In the lab, IrAl (Pm-3m) shows a = 2.987 Å and a density of 13.709 g/cm³ (X-ray). When B2 IrAl [Pm-3m] is calculated with PBEsol, the a-axis length is 2.993 angstrom, the mass per unit volume is 13.57 g/cm3, the average distance from each atom to its closest neighbor is 2.592 angstrom and the shortest interatomic distance is 2.592 angstrom.

We ran LDA on a zinc substitutional on indium in InGaO$_3$ [R32] (1 in 8) (remark: doubtful: it includes the strain energy of another functional's geometry) and found that its energy of substitution is 2.1 eV.

When a neutral Te interstitial in MoTaTe4 [P-6m2] (24-atom cell) is calculated with rev-vdW-DF2, the density of electronic states g(E) within roughly 0.4 eV on either side of the Fermi level is 0.314 states/eV per atom.

We ran PBE0 on an antimony substitutional on tellurium in ordered MoS$_{1.5}$Te$_{0.5}$ [P3m1] (1 in 4) and found that its calculated widest band gap in the vicinity of the Fermi level is 0.474 eV and its calculated energy gap between occupied and unoccupied states is 0.000 eV.

We ran r2SCAN on an indium substitutional on titanium in titanium dioxide (TiO$_2$) [I4/mmm] (25% In) and found that its total spin magnetic moment of the cell is 1 Bohr magnetons and its maximum site-projected spin moment is 0.190 Bohr magnetons.

We ran HSE06@PBE on an ultrathin sheet of In$_5$GaTe$_2$Se$_4$ [Cm] (1 layer) and found that its calculated minimum direct band gap is 1.743 eV.

When a film with its surfaces parallel to the (001) planes of AuAl (about 12 Å thick, with Sn for the outermost Al) is calculated with WC, the workfunction is 4.3 eV.

We ran PET-OMat-S+D3(BJ) (machine-learned potential) on YBiSSe2 [R3m] and found that its mean atomic volume is 27 Å³ per atom.

We ran PET-MAD-S 1.6 (machine-learned potential) on Nb substituting for Sn in TiSn3S8 [R-3m] (1 in 12) and found that its energy of substitution is -2.0 eV.

We ran r2SCAN on the (100) surface plane of Cd$_2$ZnSSe$_2$ [I-4m2] (10.5 Å film) and found that its average distance from each atom to its closest neighbor is 2.474 angstrom, its slab thickness d between the centres of the outermost atoms is 8.784 angstrom and its shortest interatomic distance is 2.403 angstrom.

When an ultrathin sheet of Bi$_2$Sb$_4$Te$_9$ is calculated with LAK, the valence band maximum below the vacuum level is 5.1 eV.

When a neutral Na vacancy (4-fold site) in Na2S [Pnma] (24-atom cell) is calculated with PBEsol, the average nearest-neighbor outward relaxation at the defect site is 0.091 angstrom and the max. displacement of host atoms is 0.322 angstrom.